DFT results

VFe2Rh (R-3m) / PBE / formation energy -0.10 eV/atom
AlGa2As3 (P3m1) / GFN1-xTB (tight binding) / lowest q = 0 optical phonon frequency ν_opt (minus sign if imaginary) 43.60 cm-1
Co2AgF6 (P42/mnm) / PBE+U / maximum site-projected spin moment 2.890 μB
PdNi (R-3m), +1.5% biaxial strain in the (0001) plane / PBEsol / magnetic moment 0.53 μB/atom
YAl2N3 (P-3m1) / PET-MAD-S 1.6 (machine-learned potential) / average volume per atom 10.3 A^3/atom
Ga2Al4N3Sb3 (P3m1) / r2SCAN+rVV10 / average volume per atom 17.5 A^3/atom
Cu2NiSn (Amm2), +2.4% uniaxial strain along [010] / SevenNet-0 (machine-learned potential) / average volume per atom 13.9 A^3/atom; vs expt.: unstrained Cu2NiSn (Fm-3m): volume 13.26 Å³/atom (diffraction)
NaSi (C2/c) / PBE / average volume per atom 24.2 A^3/atom; vs expt.: volume 24.23 Å³/atom (293 K, diffraction)
HfZrO4 (I41/a) / SevenNet-l3i5+D3(BJ) (machine-learned potential) / average volume per atom 11.3 A^3/atom
TaSi3C4 (P3m1) / PET-OMAD-S (machine-learned potential) / elastic stiffness constant C44 59.40 GPa / ν (Hill average) 0.281 / isotropic aggregate V_P 7.826 km/s / isotropic aggregate V_S 4.318 km/s / θ_D from elastic constants 638.8 K
SnS2, 2D slab / rSCAN / theoretical band gap E_g 1.97 eV
PdSiC (F-43m), on the lattice of NiSiC / LDA / DOS near E_F (about ±0.2 eV) 0.324 states/eV per atom / average Fermi velocity 5.270 10⁵ m/s
SnSi2C3 (P3m1), -3% biaxial strain in the (0001) plane, other dimensions held / RPBE+D3 / strain energy E_s 32.60 meV/atom / mean in-plane stress (negative in compression) -14.37 GPa
Cu3NbSe2S2 (Cmm2), +1% biaxial strain in the (001) plane / r2SCAN / distance from Se to its farthest first-shell neighbor 2.493 Å / perpendicular strain ε_⊥ along the (001) normal -0.308 %
NiVN2Br2 (P-6m2), on the lattice of FeVN2Br2 / PBEsol / theoretical band gap E_g 0.00 eV
ScInN2 (P3m1) / PBEsol / formation energy -0.95 eV/atom
ZrPtS2Se2 (P-3m1), on the lattice of TiPtS2Se2 / PBE / DOS near E_F (about ±0.2 eV) 0.204 states/eV per atom
WMoS4, 2D slab, +2% uniaxial strain in its plane, at right angles to a shortest lattice vector / TPSS / VBM depth below vacuum 5.86 eV
Co2Ni2GeSi3 (Pm), -1.5% biaxial strain in the (001) plane / PBE / unit-cell edge length a 5.182 Å / b-axis lattice constant 3.162 Å / c 5.968 Å / volumetric mass density 6.660 g/cm^3 / ⟨d_NN⟩ 2.287 Å / distance from germanium to the closest atom in its first coordination shell 2.344 Å
CdHg2S3 (P3m1) / LAK / average volume per atom 27.3 A^3/atom
cubic CsGeCl3 / AM05 / elastic stiffness constant C44 11.96 GPa / ν (Hill average) 0.263 / isotropic aggregate V_P 3.687 km/s / isotropic aggregate V_S 2.091 km/s / θ_D from elastic constants 225.0 K
Ta5Nb2Ru7 (P4/mmm), +3% biaxial strain in the (001) plane / MACE-MPA-0 (machine-learned potential) / strain energy E_s 20.22 meV/atom / mean in-plane stress (negative in compression) 4.815 GPa
Hg2SSe (P3m1) / PW91 / average volume per atom 28.8 A^3/atom
CsCo2F7 (Cmmm) / PBE+U / magnetic moment 0.00 μB/atom